Calculated properties

r2SCAN+rVV10 predicts that InN₃Sc₂ in I4/mmm (remark: doubtful) has a hole mass (harmonic mean over directions) of 0.492 m_e.

PBE gives 3C-SiC in F-43m (+1.5% biaxial strain in the (110) plane) a hole mass (harmonic mean over directions) of 0.501 m_e. When unstrained SiC (3C, F-43m) is measured, the hole mass is 0.45 m_e.

PBEsol predicts that ordered Sc₀.₅Al₀.₅N in P-4m2 has a hole mass (harmonic mean over directions) of 1.863 m_e, a shear modulus (Hill average) of 58.60 GPa, a Young's modulus (Hill average) of 157.6 GPa, an elastic constant C11 of 296.5 GPa and an elastic constant C12 of 64.36 GPa.

PBEsol gives zinc selenide (+1.5% biaxial strain in the (001) plane) a hole mass (harmonic mean over directions) of 0.207 m_e, an energy relative to the unstrained cell of 2.254 meV/atom and a mean in-plane stress, positive in tension of 1.126 GPa. Measurements on unstrained ZnSe (F-43m) find a hole mass of 0.6 m_e (density-of-states).

revPBE gives alpha-germanium telluride in R3m (-2% biaxial strain in the (0001) plane) a hole mass (harmonic mean over directions) of 0.200 m_e. When GeTe (R3m) is measured, the hole mass is 0.3 m_e (2e+20 carriers per cm³, density-of-states).

r2SCAN+D4 gives AlBN₂ in R3m (remark: doubtful) a hole mass (harmonic mean over directions) of 0.692 m_e.

PW91 gives bismuth oxyselenide in I4/mmm (+2.25% biaxial strain in the (001) plane, other dimensions held) (remark: doubtful: the gap is so narrow that the bands may be inverted) a hole mass (harmonic mean over directions) of 0.498 m_e. As measured, unstrained Bi2O2Se (I4/mmm) has a hole mass of 2.41 m_e (single crystal, longitudinal, ARPES).

optB88-vdW gives InNaSe₂ in R-3m a hole mass (harmonic mean over directions) of 0.645 m_e.

LDA predicts that rhombohedral LaOF in R-3m has a hole mass (harmonic mean over directions) of 2.148 m_e.

LDA predicts that YScIn2N4 in P4mm has a hole mass (harmonic mean over directions) of 0.752 m_e.

PBEsol gives KPSn in P6₃mc a hole mass (harmonic mean over directions) of 0.384 m_e, a shear modulus (Hill average) of 20.06 GPa, a Young's modulus (Hill average) of 49.61 GPa, an elastic constant C11 of 68.06 GPa and an elastic constant C12 of 20.40 GPa.

PBE+D3(BJ) predicts that cadmium telluride (+1% biaxial strain in the (001) plane) has a hole mass (harmonic mean over directions) of 0.151 m_e. Experimentally, unstrained CdTe (zincblende, F-43m) has a hole mass of 0.66 m_e (77 K).

PBE predicts that Cu4ICl3 in P-43m has a hole mass (harmonic mean over directions) of 0.683 m_e, a shear modulus (Hill average) of 11.62 GPa, a Young's modulus (Hill average) of 32.12 GPa, a highest zone-centre vibration of the computed cell of 207.4 cm⁻¹, an energy of mixing from CuI and CuCl in the F-43m structure of 16.13 meV/atom and a Poisson's ratio (Hill average) of 0.382.

r²SCAN predicts that CuAu-I Ga₀.₅Al₀.₅As has a hole mass (harmonic mean over directions) of 0.197 m_e.

PBE predicts that Al2PAs in P3m1 has a hole mass (harmonic mean over directions) of 0.324 m_e.

optB88-vdW gives C₂HfSi in P3m1 (-0.8% biaxial strain in the (0001) plane) a hole mass (harmonic mean over directions) of 0.662 m_e, an energy relative to the unstrained cell of 1.409 meV/atom and a mean in-plane stress, positive in tension of -2.203 GPa.

AM05 predicts that GaAl2AsSb2 in I-4m2 has a hole mass (harmonic mean over directions) of 0.128 m_e.

RPBE predicts that cubic SrF2 in Fm-3m has a hole mass (harmonic mean over directions) of 2.442 m_e.

PBEsol gives ordered Sc₀.₅In₀.₅N in R3m (at 10 GPa) a hole mass (harmonic mean over directions) of 0.980 m_e.

WC gives carbon in Fd-3m a hole mass (harmonic mean over directions) of 0.347 m_e. Experimentally, C (Fd-3m) has a hole mass of 0.75 m_e (diamond, 298 K).

MS2 predicts that MgHgS2 in P-4m2 (-2% uniaxial strain along [001]) has a hole mass (harmonic mean over directions) of 0.424 m_e, an energy relative to the unstrained cell of 0.768 meV/atom and a uniaxial stress, positive in tension of -0.455 GPa.

PW91 predicts that rock-salt KCl in Fm-3m has a hole mass (harmonic mean over directions) of 1.650 m_e.

LDA predicts that rorisite (CaFCl) in P4/nmm (-3% biaxial strain in the (001) plane) has a hole mass (harmonic mean over directions) of 4.983 m_e.

vdW-DF-C09 predicts that zinc telluride (+3% uniaxial strain along [111]) has a hole mass (harmonic mean over directions) of 0.181 m_e, an energy relative to the unstrained cell of 5.802 meV/atom and a uniaxial stress, positive in tension of 2.179 GPa. When unstrained ZnTe (F-43m) is measured, the hole mass is 0.6 m_e (300 K).